First-principles data

With r²SCAN, we obtain for cubic SnCaO3 a volume per atom of 13.0 Å³/atom. When SnCaO3 (Pm-3m) is measured, the volume is 10.97 Å³/atom (diffraction).

With MACE-MPA-0 (machine-learned potential), we obtain for Y3ScO6 [R-3] (+1.5% uniaxial strain along [0001]) a volume per atom of 14.6 Å³/atom.

Calculations on P2S3 [P21/c] with r2SCAN+D3(BJ) yield a volume per atom of 22.5 Å³/atom.

Calculations on In4Y [P21/m] with HSE06 yield a volume per atom of 25.1 Å³/atom.

With PET-OMAD-S (machine-learned potential), we obtain for Hg2Mg2SSe3 [R3m] (uniaxially strained by -0.75% along [1-100]) a volume per atom of 26.5 Å³/atom.

With PET-OMAD-S (machine-learned potential), we obtain for PtSi4 [Ccce] (at 5 GPa) a volume per atom of 14.6 Å³/atom.

With rev-vdW-DF2, we obtain for beta-As2Te3 (uniaxially strained by +0.8% along [0001]) a volume per atom of 28.2 Å³/atom. In experiments on unstrained As2Te3 (C2/m), the volume is 28.35 Å³/atom (300 K, diffraction).

Calculations on wurtzite-stannite ZnCu2GeSe4 with PBEsol yield a volume per atom of 21.4 Å³/atom. Measurements on ZnCu2GeSe4 (I-42m) find a volume of 21.73 Å³/atom (diffraction).